First-principles data

We ran PET-OMAD-S (machine-learned potential) on TiTaNbAl5 (P4/mmm) and found that its volume per atom is 16.0 Å³ per atom.
Experimentally, CdSe (P63mc) at ambient pressure has a volume of 28.05 Å³/atom (diffraction). When wurtzite CdSe (P = 0.5 GPa) is calculated with AM05, the volume per atom is 28.1 Å³ per atom.
Experimentally, Na (Im-3m) has a volume of 37.71 Å³/atom (5 K, diffraction). When monoclinic Na (C2/m) is calculated with PBEsol, the volume per atom is 36.4 Å³ per atom.
When tetragonal MoRuCo2 (P4/mmm) is calculated with PBEsol, the volume per atom is 12.1 Å³ per atom.
Experiment gives VSe (P63/mmc) a volume of 16.59 Å³/atom (diffraction). When hexagonal VSe (P6_3/mmc) is calculated with PBEsol (remark: not the ground state), the volume per atom is 16.6 Å³ per atom.
Experimentally, CdTe (F-43m) has a volume of 34.01 Å³/atom (diffraction). We ran PET-MAD-S 1.6 (machine-learned potential) on cubic CdTe (F-43m) and found that its volume per atom is 35.2 Å³ per atom.
In experiments on unstrained SrHgO2 (P3221), the volume is 20.14 Å³/atom (diffraction). We ran LDA on rhombohedral SrHgO2 (R-3m) (biaxially strained by +0.75% in the (0001) plane) and found that its volume per atom is 18.9 Å³ per atom.
In experiments on PtZn (P4/mmm), the volume is 14.40 Å³/atom (diffraction). We ran PBEsol on L10 PtZn and found that its volume per atom is 14.0 Å³ per atom.
Experimentally, Zn (P63/mmc) at ambient pressure has a volume of 15.21 Å³/atom (diffraction). We ran PBEsol on hexagonal close-packed Zn (P = 5 GPa) and found that its volume per atom is 13.5 Å³ per atom.
Experimentally, unstrained Nb3Sb (Pm-3n) has a volume of 18.19 Å³/atom (diffraction). We ran PBE on A15 Nb3Sb (-3.6% axial strain in the [001] direction) and found that its volume per atom is 18.4 Å³ per atom.
In the lab, RbBr (Fm-3m) shows a volume of 40.65 Å³/atom (diffraction). When rocksalt RbBr (Fm-3m) is calculated with PBE+D4, the volume per atom is 42.3 Å³ per atom.
As measured, Sn (I41/amd) at ambient pressure has a volume of 27.06 Å³/atom (298 K, diffraction). We ran r2SCAN on white tin (Sn) (P = 4.5 GPa) and found that its volume per atom is 25.7 Å³ per atom.